Simulation summary

Ba₂AlO₄ (I4/mmm, no. 139) | PBEsol | V/N 14.3 Å³ per atom
C₂H₈IN (C2/m, no. 12), external pressure of 3 GPa | r2SCAN+D3(BJ) | calculated band gap 5.22 eV
SnCdS2 (P-3m1) | r2SCAN | Debye temperature ΘD from the average sound velocity 262.1 K
CaLaAuSSe₂ (Cmcm, no. 63), external pressure of 4 GPa | r2SCAN | hole eff. mass (directional harmonic avg.) 0.794 m0
LuGaF₆ (R3̄, no. 148) | r2SCAN | volumetric mass density 5.238 g/cc | average of the 6 shortest interatomic distances from the Lu site 2.143 Å
MnFe (Cmmm, no. 65), biaxial ε∥ = -1.2%, (010) plane | r2SCAN (remark: doubtful: it relaxed to a cell whose proportions differ from the given one's by over 8%) | V/N 13.1 Å³ per atom
CoCrF6 (R-3) | PBEsol | calculated band gap 0.00 eV
Fe₂Pd₂Ni₃ (C2/m, no. 12), biaxial ε∥ = -0.8%, (001) plane | SOGGA | total magnetic moment per atom 1.17 μB per atom
CoIn2 (Fddd), at 7.5 GPa | r2SCAN+rVV10 | V/N 16.7 Å³ per atom [measured: CoIn2 (Fddd) at ambient pressure: volume 18.46 Å³/atom (diffraction)]
HfZr3Ti4Ge4 (Amm2), -2.4% biaxial strain in the (010) plane | r2SCAN | lattice constant a 5.249 Å | unit cell dimension b 5.467 Å | c lattice constant 14.56 Å | volumetric mass density 7.425 g/cc | average nearest-neighbor distance 2.674 Å | d_min(Hf–first shell) 2.710 Å
Ag₄Al (R3̄m, no. 166), with the lattice vectors of Ag₄Sn | MACE-MPA-0 (machine-learned potential) | Hill shear modulus 13.64 GPa | polycrystalline Young's modulus (Hill) 36.46 GPa | C11 56.02 GPa | C12 31.10 GPa | C13 22.88 GPa | C33 68.62 GPa
LaPd₄Al₃ (C2/m, no. 12), biaxial ε∥ = +2%, (0001) plane | r2SCAN | lattice constant a 7.575 Å | unit cell dimension b 4.373 Å | c lattice constant 9.084 Å | volumetric mass density 7.416 g/cc | average nearest-neighbor distance 2.623 Å | d_min(La–first shell) 3.168 Å
V₂Pd₂GeSi (Pmc2₁, no. 26), with the lattice vectors of Ta₂Pd₂GeSi | PET-OMat-S (machine-learned potential) | bulk modulus K 117 GPa
La₂Ni₃ZnSb₄ (P4̄m2, no. 115), under uniaxial strain of +0.5% in the [110] direction | PBEsol (remark: doubtful: the average over energy may be far from the value at the Fermi level itself, and can even change the other way) | density of states N(E) averaged over approximately EF ± 0.2 eV 0.399 states/eV per atom
TiBi₂FeO₆ (R3̄, no. 148) | LAK (remark: doubtful: it includes the strain energy of another functional's geometry) | formation energy -1.96 eV/atom
Ga₃In₃P₂Sb₄ (Cm, no. 8), biaxial ε∥ = +3%, (001) plane | PBEsol | largest P–ligand distance in the first coordination shell 2.688 Å | lattice strain perpendicular to the (001) planes -1.737 %
Fr₃KBr₄ (Cmmm, no. 65), under uniaxial strain of +3% in the [010] direction | HSE06 | calculated band gap 4.85 eV
LaNd₂SnO (P4/mmm, no. 123), biaxial ε∥ = -2%, (001) plane | HSE06 | total magnetic moment per atom 1.58 μB per atom
AuVO3 (R-3) | r2SCAN | photon energy at which the absorption coefficient reaches 10 μm⁻¹ 1.483 eV | reflectance (589 nm) 38.66 % | index of refraction at 589 nm 3.639 | optical constant k at λ = 589 nm 1.486 | index of refraction at 193 nm 1.830 | optical constant k at λ = 193 nm 1.079
Sn₄Ta₄TeSe₃ (I4mm, no. 107) | AM05 | density of states N(E) averaged over approximately EF ± 0.4 eV 0.439 states/eV per atom
V₅Ni (P6₃/mmc, no. 194), sheared by +3.6% between the [11̄00] and [0001] axes | r2SCAN | average nearest-neighbor distance 2.474 Å | d_min(V–first shell) 2.319 Å | largest V–ligand distance in the first coordination shell 3.101 Å
PbSi7C3Ge5 (R3m), at 12 GPa | HSE06 | V/N 16.3 Å³ per atom
CrCo₂PdN (P4/mmm, no. 123) | r2SCAN (remark: doubtful: two programs disagree under PBEsol) | c lattice constant 3.935 Å | d_min(Cr–first shell) 1.967 Å | largest Cr–ligand distance in the first coordination shell 1.967 Å
MnPt₅ (Cmmm, no. 65) | WC | density of states N(E) averaged over approximately EF ± 0.2 eV 1.052 states/eV per atom | spin polarization near EF 23.09 % | largest local spin magnetic moment μ_spin 3.671 μ_B